Computed values

Within PBEsol, Mn3 Se6 V1 (space group R3) (remark: not the ground state; doubtful) is found to have an a-axis length of 6.133 Å and a c of 16.45 Å.
Bi1 C4 Ga4 Ta7 (space group P-6m2) (intermediate pair) was studied in PBEsol, where its mean density of states in a window of roughly ±0.4 eV centred on EF equals 0.392 states/eV per atom.
Within PBEsol, the (100) surface of Al3 Ga2 Mg2 (space group C2/m) (9.4-Å-thick slab) is found to have a workfunction of 4.04 eV.
CsLiTiF6 (space group P312) was studied in PET-MAD-S 1.6 (machine-learned potential), where its ΔHf equals -3.54 eV atom⁻¹.
Within HSE06, Bi substituting for Se (next to 2 As) in As2Se5 (space group Fdd2) (1 in 20) is found to have a computed largest energy gap near the Fermi level of 0.402 eV and a computed energy gap between occupied and unoccupied states of 0.000 eV.
Within optB88-vdW, an ultrathin sheet of Ga1 I1 Y1 (space group P-3m1) (2-layer) is found to have a cleavage energy of 0.32 J/m².
B4 Co4 La1 (space group P42/n) was studied in WC (remark: doubtful: it includes the strain energy of another functional's geometry), where its ΔHf equals -0.51 eV atom⁻¹.
Within HSE06, a neutral Tl_{Sb} center (site 2 of 2) in Au1 Sb1 Tl1 (space group Pna21) (24-site supercell) is found to have a mean density of states in a window of roughly ±0.4 eV centred on EF of 0.292 states/eV per atom.
A neutral He_{i} center in Hf1 O7 Si2 V1 (space group C2) (33-site supercell) was studied in r²SCAN, where its total spin moment ms of the cell equals 9 μB and its maximum local spin moment equals 2.398 μB.
Within PBEsol, O8 Si3 Ti1 (space group P3m1) (remark: doubtful: the cell and its end members may not have kept one structure) is found to have a mixing energy relative to SiO2 and TiO2 in the P63/mmc structure of 19.84 meV atom⁻¹.
Within r²SCAN, P substituting for S (4-fold site) in Sc3S4 (space group P-1) (1 in 16) is found to have a substitution energy of 1.75 eV.
Within r2SCAN+D3(BJ)-ATM, a S_{O} center (next to 2 Al) in tristrontium aluminate (space group I4/mmm) (substituted fraction x = 1/24) is found to have a substitution energy of 4.69 eV.
A Si_{Ge} center in Al3 Ge2 Mg3 Pt1 (space group P-62m) (substituted fraction x = 1/6) was studied in r²SCAN, where its a-axis length equals 6.732 Å, its c equals 4.000 Å, its average distance from the dopant site to its 9 nearest neighbors equals 2.761 Å and its ΔV/V (per-atom volumes) equals -0.364 %.
Within PBEsol, Al4 As3 In1 Sb2 (space group C2) (remark: doubtful) is found to have an average electron effective mass of 0.08 m₀.
The (0001) surface of tricopper silicide (space group P63/mmc) (10.2-Å-thick slab) was studied in HSE06, where its workfunction equals 4.94 eV.
A Sb_{Si} center in Ba2 Cu1 O7 Si2 (space group P-421m) (substituted fraction x = 1/8) was studied in r2SCAN+D3(BJ), where its total spin moment ms of the cell equals 3 μB and its maximum local spin moment equals 0.635 μB.
An Y_{Hf} center (6-fold site) in Co4 Ge2 Hf3 Si2 (space group C2/m) (substituted fraction x = 1/9) was studied in r2SCAN+SOC, where its mean density of states in a window of roughly ±0.4 eV centred on EF equals 0.604 states/eV per atom.
A sheet of At (space group Cmce) (1 layer) was studied in HSE06+D3, where its ionization potential (IP) equals 6.12 eV.
potassium manganese chloride (space group P21/m) was studied in HSE06 (remark: not the ground state), where its computed largest energy gap near the Fermi level equals 4.910 eV, its computed energy gap between occupied and unoccupied states equals 4.910 eV and its maximum local spin moment equals 4.494 μB. In experiments on KMnCl3 (β, Pnma), the ordered moment is 3.78 μB (for Mn, spiral magnetic structure).
antifluorite lithium oxide was studied in rigid-ion Morse (force field), where its volume per atom equals 8.2 Å³/atom. Experiment gives it a volume of 8.18 Å³/atom (diffraction).
A B_{C} center (next to 3 Hf, 2 Nb and 1 Ta) in C6 Hf3 Nb1 Ta2 (space group P-1) (substituted fraction x = 1/12) was studied in rev-vdW-DF2 (remark: doubtful: it includes the strain energy of another functional's geometry), where its substitution energy equals 0.65 eV.
Within PBEsol, a slab cut parallel to the (0001) plane of Au3 Ca1 Zn3 (thickness t ≈ 10 Å (ordered-cell indices), La substitution at the outermost Ca sites) (remark: doubtful) is found to have a mean density of states in a window of roughly ±0.2 eV centred on EF of 0.352 states/eV per atom.
Within PBEsol, the (101) surface of Ga3 Nb4 Ta1 (space group I4/mcm) (9.1-Å-thick slab) is found to have a surface energy per unit area of 2.34 J/m².
Lu2 S2 Te1 (space group Immm) was studied in r²SCAN, where its computed band gap equals 2.05 eV.